Formula; Symmetry; System; Method; Remark; Highest zone-center phonon frequency [cm-1]; observed
delafossite CuGaO2; R-3m; -; GGA-PBEsol; without LO-TO splitting; 705; highest zone-centre phonon 729 cm⁻¹ (rhombohedral delafossite, Raman spectroscopy)
zinc-blende BP; -; uniaxial strain ∥ [111]: -0.5%; GGA-PBEsol; without LO-TO splitting; 819; unstrained BP (zinc blende, F-43m): highest zone-centre phonon 794 cm⁻¹ (300 K, Raman scattering)
3R-CuInO2; -; -; PET-OMAD-S (machine-learned potential); without LO-TO splitting; 651; highest zone-centre phonon 678 cm⁻¹ (3-layer polytype, powder, Raman)
Li3As; P63/mmc, #194; uniaxial strain ∥ [0001]: +3%; GGA-PBEsol; without LO-TO splitting; 440; -
ordered Sc0.5Al0.5N; P3m1, #156; -; GGA-PBEsol; without LO-TO splitting; 663; -
Sc2AlN3; P-3m1, #164; -; GGA-PBEsol; without LO-TO splitting; 698; -
B1 KCl; -; -; GGA-PBEsol; without LO-TO splitting; 139; highest zone-centre phonon 145.4 cm⁻¹
matlockite-type SrFCl; -; -; GGA-PBEsol; without LO-TO splitting; 311; -